DFT results

Q: What does LDA give for PtGaAl<sub>4</sub>(110) (#141) (t<sub>film</sub> = 4.2 Å)?
A: The calculated E<sub>gap</sub> is 0.0 eV.

Task: estimate the rVV10 result for ZrSe<sub>2</sub>I<sub>2</sub> (#12).
Answer: incompressibility 21 GPa

Task: estimate the vdW-DF result for the point defect Ca<sub>La</sub> in LaPd<sub>5</sub>P (#123) (substitution level 1/4).
Answer: average DOS within approximately ±0.4 eV of the Fermi level 0.341 states/eV per atom

Q: What does r²SCAN give for the point defect Ga<sub>Si</sub> in BaZnSi (#194) (dopant: Ga, 12.5%)?
A: The length of lattice vector a is 4.356 Å, the c-axis length is 9.906 Å, the avg. dopant–NN distance (3 neighbors) is 2.554 Å and the change in cell volume per atom is 0.861 %.

Q: What does r²SCAN give for Zr2TiC2 (C2/m)?
A: The length of lattice vector a is 10.41 Å, the lattice parameter b is 4.702 Å and the c-axis length is 6.445 Å.

Q: What does PBEsol give for a slab model of the (001) surface of La<sub>3</sub>RhSe<sub>2</sub> (~9 Å thick, indexed on the ordered crystal's axes, outermost Se replaced by S)?
A: The average DOS within approximately ±0.2 eV of the Fermi level is 0.718 states/eV per atom.

Q: What does PET-OMat-S (machine-learned potential) give for Cs<sub>2</sub>PtF<sub>6</sub>(110) (#225) (t<sub>film</sub> = 9.5 Å)?
A: The surface energy per unit area is 0.1 J m⁻².

Q: What does HSEsol give for HfPdCu (#107)?
A: The average DOS within approximately ±0.2 eV of the Fermi level is 0.287 states/eV per atom and the mean magnitude of the group velocity on the Fermi surface is 6.510 10⁵ m/s.

Task: estimate the r²SCAN result for K substituting for Ca (site 1 of 3) in Ca5P8 (C2/m) (1 in 10).
Answer: length of lattice vector a 6.973 Å, lattice parameter b 11.79 Å, c-axis length 7.600 Å, avg. dopant–NN distance (8 neighbors) 3.183 Å and change in cell volume per atom 2.033 %

Task: estimate the r²SCAN result for the point defect Na<sub>Ca</sub> in Ca<sub>6</sub>Sn<sub>2</sub>NS (#225) (substitution level 1/18).
Answer: substitution energy E<sub>sub</sub> 1.6 eV

Q: What does MACE-MPA-0 (machine-learned potential) give for a neutral Te-on-Se antisite in Ag2CdSiSeTe3 (Cm) (32-atom cell, from the pure elements)?
A: The energy of formation is 0.3 eV.

Task: estimate the MACE-MPA-0 (machine-learned potential) result for the point defect As<sub>Sb</sub><sup>0</sup> (next to 3 Al and 1 Ga) in Ga<sub>3</sub>Al<sub>3</sub>As<sub>4</sub>Sb<sub>2</sub> (#156) (48-atom simulation cell, with respect to the elemental phases).
Answer: energy of formation -0.7 eV

Task: estimate the PET-OMAD-S (machine-learned potential) result for Ta<sub>5</sub>WAs<sub>6</sub> (#38).
Answer: VRH shear modulus G 73.12 GPa, E<sub>Hill</sub> 192.8 GPa, maximum zone-centre phonon frequency ω<sub>max</sub> of the modelled cell 261.5 cm-1, ΔE<sub>mix</sub> vs. Cmcm WAs and Cmcm TaAs -7.558 meV atom⁻¹, isotropic Poisson ratio (VRH) 0.319 and polycrystalline longitudinal sound velocity 4.619 km s⁻¹

Task: estimate the HSE12 result for Pd<sub>3</sub>Au<sub>3</sub>Cu<sub>2</sub>(100) (#71) (t<sub>film</sub> = 5.9 Å).
Answer: calculated E<sub>gap</sub> 0.0 eV

Q: What does HSE06 give for the point defect V<sub>O</sub><sup>0</sup> (site 2 of 6) in CdSnO<sub>2</sub> (#6) (24-atom host supercell)?
A: The calculated widest band gap in the vicinity of the Fermi level is 0.637 eV and the calculated energy separation between the highest filled and lowest empty states is 0.637 eV.

Q: What does MS1 give for the point defect Al<sub>Ti</sub><sup>0</sup> in TiPd<sub>4</sub>Al<sub>3</sub> (#166) (32-atom host supercell)?
A: The average DOS within approximately ±0.4 eV of the Fermi level is 0.438 states/eV per atom.

Task: estimate the HSE06 result for Cu<sub>7</sub>Al<sub>6</sub> (#166).
Answer: calculated E<sub>gap</sub> 0.0 eV

Q: What does LDA give for the point defect Zn<sub>Al</sub> in CuAlBr<sub>4</sub> (#112) (substitution level 1/4)?
A: The calculated widest band gap in the vicinity of the Fermi level is 2.260 eV and the calculated energy separation between the highest filled and lowest empty states is 0.000 eV.
When undoped CuAlBr4 (P-42c) is measured, the optical gap is 4.39 eV (powder, diffuse reflectance onset).

Task: estimate the r2SCAN+D3(BJ) result for BaAgF<sub>6</sub>(010) (#12) (t<sub>film</sub> = 3.8 Å).
Answer: electron work function 7.7 eV

Q: What does r²SCAN give for BaRhGe<sub>3</sub>(100) (#107) (t<sub>film</sub> = 4.5 Å)?
A: The electron work function is 3.5 eV.

Q: What does PET-OMat-S (machine-learned potential) give for the point defect Mg<sub>Si</sub><sup>0</sup> in Mg<sub>2</sub>Rh<sub>2</sub>Si (#127) (40-atom simulation cell, with respect to the elemental phases)?
A: The energy of formation is 1.2 eV.

Q: What does HSE03 give for SrAgZnSi<sub>2</sub>(100) (#119) (t<sub>film</sub> = 8.5 Å) (remark: doubtful: it includes the strain energy of another functional's geometry)?
A: The surface energy per unit area is 1.0 J m⁻².

Task: estimate the MS1 result for the point defect Ni<sub>Te</sub> in TeO<sub>2</sub> (#19) (dopant: Ni, 25%).
Answer: net spin magnetization integrated over the cell 2 μ_B and highest spin magnetic moment among all atomic sites 1.671 μ_B

Q: What does r²SCAN give for Ca<sub>2</sub>Co<sub>3</sub>O<sub>5</sub> (#65)?
A: The average DOS within approximately ±0.4 eV of the Fermi level is 0.377 states/eV per atom, the spin polarisation in the vicinity of the Fermi level is -65.22 % and the highest spin magnetic moment among all atomic sites is 2.373 μ_B.